TiTaNb$_2$N$_4$ (P4/mmm), under 6 GPa by PW91 => D(E) averaged from about 0.2 eV below to about 0.2 eV above E$_F$ 0.440 states/eV per atom
MnRu2Si (Fm-3m), on the lattice of MnFe2Si by GGA-PBEsol => D(E) averaged from about 0.2 eV below to about 0.2 eV above E$_F$ 0.527 states/eV per atom, avg. Fermi velocity v$_F$ 3.587 10⁵ m/s, spin polarization around the Fermi energy 75.99 %, maximum local spin moment 2.487 μB
Ni$_3$Al$_4$ (C2/m), -1.6% [100] uniaxial strain by GGA-PBE => D(E) averaged from about 0.2 eV below to about 0.2 eV above E$_F$ 0.486 states/eV per atom
hcp osmium by r²SCAN => D(E) averaged from about 0.2 eV below to about 0.2 eV above E$_F$ 0.578 states/eV per atom, avg. Fermi velocity v$_F$ 8.159 10⁵ m/s, modulus of rigidity (Hill average) 277.2 GPa, aggregate Young's modulus Y (VRH) 687.0 GPa, elastic constant C$_{11}$ 793.0 GPa, elastic constant C$_{12}$ 250.7 GPa [observed: shear modulus = 275.2 GPa (single crystal, Hill average of measured single-crystal constants), Young's modulus = 620 GPa (hexagonal, 298 K), C11 = 749.5 GPa (single crystal, 300 K), C12 = 229.9 GPa (single crystal, 300 K)]
TiNbSi$_4$ (F222), ε$_{biax}$ = -2.25% in the (001) plane by GGA-PBEsol => D(E) averaged from about 0.2 eV below to about 0.2 eV above E$_F$ 0.270 states/eV per atom, ΔE vs. the undeformed cell 18.27 meV atom⁻¹, mean in-plane stress (negative in compression) -9.431 GPa
AgIn (P3m1), +0.8% [0001] uniaxial strain by r²SCAN (remark: doubtful) => D(E) averaged from about 0.2 eV below to about 0.2 eV above E$_F$ 0.303 states/eV per atom
Ta$_3$Si$_5$ (P4/mmm), under 5 GPa by PW91 => D(E) averaged from about 0.2 eV below to about 0.2 eV above E$_F$ 0.755 states/eV per atom
IrPt3Ge2Si2 (Pm), +3% biaxial strain in the (001) plane by GGA-PBE => D(E) averaged from about 0.2 eV below to about 0.2 eV above E$_F$ 0.287 states/eV per atom, ΔE vs. the undeformed cell 22.30 meV atom⁻¹, mean in-plane stress (negative in compression) 7.219 GPa
NbSiC$_2$ (P-3m1) by GGA-PBE => D(E) averaged from about 0.2 eV below to about 0.2 eV above E$_F$ 0.193 states/eV per atom
ZrNbSi$_4$ (Amm2) by GGA-PBEsol => D(E) averaged from about 0.2 eV below to about 0.2 eV above E$_F$ 0.446 states/eV per atom
NbMoCSi (R3m), ε$_{biax}$ = -1.2% in the (11-20) plane by r²SCAN => D(E) averaged from about 0.2 eV below to about 0.2 eV above E$_F$ 0.783 states/eV per atom, avg. Fermi velocity v$_F$ 3.708 10⁵ m/s, ΔE vs. the undeformed cell 2.920 meV atom⁻¹, mean in-plane stress (negative in compression) -3.049 GPa
TiTa (P-3m1) by GGA-PBEsol => D(E) averaged from about 0.2 eV below to about 0.2 eV above E$_F$ 1.411 states/eV per atom, avg. Fermi velocity v$_F$ 3.023 10⁵ m/s
PbSiGe$_2$ (R3m), cell parameters taken from SnSiGe$_2$ by GGA-PBE => D(E) averaged from about 0.2 eV below to about 0.2 eV above E$_F$ 0.141 states/eV per atom
Hf$_2$Zr$_3$CN$_4$ (R-3m), ε$_{biax}$ = -1% in the (0001) plane by r²SCAN => D(E) averaged from about 0.2 eV below to about 0.2 eV above E$_F$ 0.307 states/eV per atom, ΔE vs. the undeformed cell 3.777 meV atom⁻¹, mean in-plane stress (negative in compression) -4.975 GPa
CrMnO4 (Cmmm), at 5 GPa by DFT-LDA => D(E) averaged from about 0.2 eV below to about 0.2 eV above E$_F$ 0.456 states/eV per atom, spin polarization around the Fermi energy -52.59 %, maximum local spin moment 2.177 μB
PtAg$_2$H$_2$ (Immm), uniaxial ε_[010] = +1.5%, ε$_⊥$ = 0 by GGA-PBEsol => D(E) averaged from about 0.2 eV below to about 0.2 eV above E$_F$ 0.153 states/eV per atom, ΔE vs. the undeformed cell 0.732 meV atom⁻¹, tension-positive uniaxial stress 1.600 GPa
CuZn (R-3m), ε$_{biax}$ = +2.25% in the (0001) plane by PW91 => D(E) averaged from about 0.2 eV below to about 0.2 eV above E$_F$ 0.275 states/eV per atom
BaMn$_2$Bi$_2$ (I4/mmm), cell parameters taken from BaMn$_2$Sb$_2$ by revTPSS (remark: doubtful) => D(E) averaged from about 0.2 eV below to about 0.2 eV above E$_F$ 0.161 states/eV per atom
hexagonal PtSn, +2% [1-100] uniaxial strain by GGA-PBEsol => D(E) averaged from about 0.2 eV below to about 0.2 eV above E$_F$ 0.368 states/eV per atom, avg. Fermi velocity v$_F$ 9.735 10⁵ m/s, ΔE vs. the undeformed cell 2.013 meV atom⁻¹, tension-positive uniaxial stress 1.679 GPa
Ni$_2$AuSn (P4/mmm) by GGA-PBE => D(E) averaged from about 0.2 eV below to about 0.2 eV above E$_F$ 0.630 states/eV per atom, avg. Fermi velocity v$_F$ 3.647 10⁵ m/s, modulus of rigidity (Hill average) 40.81 GPa, aggregate Young's modulus Y (VRH) 112.0 GPa, elastic constant C$_{11}$ 219.3 GPa, elastic constant C$_{12}$ 87.60 GPa
SnSi$_2$Ge$_3$ (P3m1) by GGA-PBE (remark: doubtful) => D(E) averaged from about 0.2 eV below to about 0.2 eV above E$_F$ 0.047 states/eV per atom
MnTe (P63/mmc) by r²SCAN => D(E) averaged from about 0.2 eV below to about 0.2 eV above E$_F$ 0.942 states/eV per atom, avg. Fermi velocity v$_F$ 3.040 10⁵ m/s, spin polarization around the Fermi energy -42.30 %, maximum local spin moment 3.149 μB [observed: MnTe (NiAs type, P63/mmc): ordered moment = 5 μB (for Mn)]
NbSeTe, 2D sheet by GGA-PBEsol => D(E) averaged from about 0.2 eV below to about 0.2 eV above E$_F$ 0.959 states/eV per atom
Cd$_2$AsCl (R-3m), under 6 GPa by WC => D(E) averaged from about 0.2 eV below to about 0.2 eV above E$_F$ 0.204 states/eV per atom, avg. Fermi velocity v$_F$ 6.228 10⁵ m/s